Simulation summary

Cd3BeS4 (I-42m) was studied in PBEsol, where its static dielectric constant equals 10.
Within DD-PBE0, AlB3N4 (Pm) (-1.5% uniaxial strain along [001], other dimensions held) is found to have a computed smallest direct gap of 5.195 eV.
Within PET-OMat-S (machine-learned potential), LiYSe2 (P4/mmm) is found to have a formation energy of -1.6 eV/atom.
Within HSE06, Ir4Cd4AlB (C2/m) is found to have a formation energy of -0.2 eV/atom.
Within PBEsol, Al2Cu3Ni2 (C2/m) is found to have a density of states within about 0.4 eV of the Fermi level of 0.417 states/eV per atom, a shear modulus (Hill average) of 62.49 GPa, a Young's modulus (Hill average) of 166.7 GPa, a highest zone-centre vibration of the computed cell of 377.1 cm⁻¹, a Poisson's ratio (Hill average) of 0.334 and a longitudinal speed of sound in a polycrystal of 5.827 km/s.
Ga2Ag2LaSr (P-3m1) ([11-20] axis strained uniaxially by -1.2%) was studied in r²SCAN, where its density of states within about 0.2 eV of the Fermi level equals 0.895 states/eV per atom.
alpha-Sn (Fd-3m) (biaxially strained by -0.5% in the (110) plane) was studied in PET-OMat-S (machine-learned potential), where its energy relative to the unstrained cell equals 0.386 meV/atom and its mean in-plane stress, positive in tension equals -0.348 GPa.
Zn2CdSrSi2 (P-3m1) was studied in PBEsol, where its elastic constant C33 equals 64.25 GPa, its elastic constant C44 equals 12.07 GPa, its Drude plasma energy (mean over directions) equals 3.177 eV, its Drude plasma energy (in the basal plane) equals 3.391 eV, its Drude plasma energy (along c) equals 2.700 eV and its resistivity times mean free path, ρλ (mean over directions) equals 31.58 10⁻¹⁶ Ω m².
Within r²SCAN, In2Ir (C2/m) is found to have a volume of 20 Å³/atom.
Within HSE06, RuAsTe (P2_1/c) (under +1.8% shear between [100] and [010]) (remark: without LO-TO splitting) is found to have a highest zone-center phonon frequency of 314 cm-1.
PbMgCs2S4 (I-42m) was studied in optB86b-vdW, where its volume equals 30 Å³/atom.
Within r2SCAN+D3(BJ)-ATM, NbLaO4 (P2/c) is found to have a volume of 14 Å³/atom. Measurements on NbLaO4 (C2/c) find a volume of 13.85 Å³/atom (diffraction).
Within WC, ZnPt2Ir (P4/mmm) is found to have a density of states within about 0.2 eV of the Fermi level of 0.782 states/eV per atom and a mean Fermi velocity of 4.435 10⁵ m/s.
Within HSE06, Co4Ni3Pt3Cu2 (I4/mmm) is found to have a formation energy of -0.3 eV/atom.
alpha-N (Pa-3) (at 3 GPa) was studied in SevenNet-0+D3(BJ) (machine-learned potential) (remark: doubtful: the result may have an error that comes from the set-up or the analysis), where its lowest optical phonon at the zone centre (negative if imaginary) equals 71.93 cm⁻¹.
Within AFQMC, RbCsH2Se2 (Pm) is found to have a cohesive energy of 2.763 eV/atom.